First-principles data

We ran r2SCAN on FeB4 (space group Pnnm) (+1.5% biaxial strain in the (001) plane) and found that its a-axis length is 4.582 angstrom, its lattice parameter b is 5.333 angstrom, its c is 2.974 angstrom, its theoretical density is 4.529 g/cm^3, its nearest-neighbor distance averaged over all atoms is 1.774 angstrom and its shortest B–neighbor distance in the first coordination shell is 1.715 angstrom. As measured, FeB4 (Pnnm) has a = 4.579, b = 5.298, c = 2.999 Å (diffraction, on the paper's own axes).
We ran rVV10 on SnSe (space group P21/m) (-2% uniaxial strain along [100]) and found that its a-axis length is 4.308 angstrom, its lattice parameter b is 4.358 angstrom, its c is 6.306 angstrom, its theoretical density is 5.824 g/cm^3, its nearest-neighbor distance averaged over all atoms is 2.779 angstrom and its shortest Sn–neighbor distance in the first coordination shell is 2.779 angstrom. In the lab, unstrained SnSe (Pnma) shows a density of 6.179 g/cm³.
We ran r2SCAN+D3(BJ) on W2SnS6 (space group P3m1) and found that its a-axis length is 3.302 angstrom, its c is 18.45 angstrom, its theoretical density is 6.467 g/cm^3, its nearest-neighbor distance averaged over all atoms is 2.462 angstrom, its shortest Sn–neighbor distance in the first coordination shell is 2.513 angstrom and its maximum first-shell bond length around tin is 2.514 angstrom.
We ran HSE06 on BeHg3TeS3 (space group Amm2, #38) and found that its a-axis length is 4.162 angstrom, its lattice parameter b is 8.149 angstrom, its c is 11.74 angstrom, its theoretical density is 6.963 g/cm^3 and its nearest-neighbor distance averaged over all atoms is 2.374 angstrom.
When ordered Cd0.2Zn0.8O (space group I4/mmm, #139) (under biaxial strain of -2% in the (001) plane) is calculated with HSE06, the a-axis length is 3.062 angstrom, the c is 22.31 angstrom, the theoretical density is 7.208 g/cm^3, the nearest-neighbor distance averaged over all atoms is 2.124 angstrom, the shortest Zn–neighbor distance in the first coordination shell is 2.108 angstrom and the maximum first-shell bond length around zinc is 2.394 angstrom.
When BaAs2F8 (space group C2/m, #12) is calculated with r2SCAN+D3(BJ), the a-axis length is 9.376 angstrom, the lattice parameter b is 5.048 angstrom, the c is 6.860 angstrom, the theoretical density is 4.527 g/cm^3, the nearest-neighbor distance averaged over all atoms is 1.935 angstrom and the interaxial angle β in the conventional cell is 97.17 °.
We ran HSE06+D3 on Ga8TeSe4S3 (space group P3m1) (at 1 GPa) and found that its a-axis length is 3.714 angstrom, its c is 31.60 angstrom, its theoretical density is 4.828 g/cm^3, its nearest-neighbor distance averaged over all atoms is 2.418 angstrom, its shortest S–neighbor distance in the first coordination shell is 2.366 angstrom and its maximum first-shell bond length around sulfur is 2.366 angstrom.
We ran r2SCAN on CaMn2O5 (space group Pmmn, #59) and found that its a-axis length is 3.737 angstrom, its lattice parameter b is 11.63 angstrom, its c is 3.798 angstrom, its theoretical density is 4.628 g/cm^3, its nearest-neighbor distance averaged over all atoms is 1.899 angstrom and its shortest O–neighbor distance in the first coordination shell is 1.769 angstrom.
When HgScAu (space group P-62m, #189) is calculated with r2SCAN, the a-axis length is 7.766 angstrom, the c is 3.460 angstrom, the theoretical density is 12.20 g/cm^3, the nearest-neighbor distance averaged over all atoms is 2.851 angstrom and the shortest Au–X distance (X any atom) is 2.798 angstrom.
When La6IrO12 (space group R-3, #148) (under biaxial strain of +3% in the (0001) plane) is calculated with r2SCAN, the a-axis length is 10.61 angstrom, the c is 9.689 angstrom, the theoretical density is 6.421 g/cm^3, the nearest-neighbor distance averaged over all atoms is 2.223 angstrom, the shortest La–neighbor distance in the first coordination shell is 2.368 angstrom and the maximum first-shell bond length around lanthanum is 2.867 angstrom.
When HfTa2N (space group P4/nmm, #129) is calculated with PBEsol, the a-axis length is 3.261 angstrom, the c is 11.15 angstrom, the theoretical density is 15.53 g/cm^3 and the nearest-neighbor distance averaged over all atoms is 2.297 angstrom.
When ordered LaIr2Ge0.5Si1.5 (space group P-4m2, #115) is calculated with r2SCAN, the a-axis length is 4.228 angstrom, the c is 9.995 angstrom, the theoretical density is 11.18 g/cm^3 and the nearest-neighbor distance averaged over all atoms is 2.600 angstrom.